Simulation summary

compound; space group; experimental value; theory; net magnetic moment [μB/atom]
NaInO2; R-3m; -; r²SCAN; 0.0
LiLa2NbO6; P21/c; -; r²SCAN; 0.0
L11 CoPt; R-3m; CoPt (P4/mmm): net moment 1.2 μB/atom; r²SCAN; 1.1
Tl2HgSiSe4; I-42m; -; r²SCAN+rVV10; 0.0
PaAs; Fm-3m; -; r²SCAN+rVV10; 0.0
reidite (ZrSiO4); I41/a; -; r²SCAN; 0.0
rock-salt ZrAs; -; -; r²SCAN+rVV10; 0.0
ordered Hg0.75Zn0.25Te; P-43m; -; r²SCAN+rVV10; 0.0
L21 Pd2HfAl; -; -; r²SCAN; 0.0
Cs2GeF6; P-3m1; -; r²SCAN; 0.0
YAgSe2; P3m1; -; r²SCAN; 0.0
Sr2ScSbO6; Fm-3m; -; r²SCAN; 0.0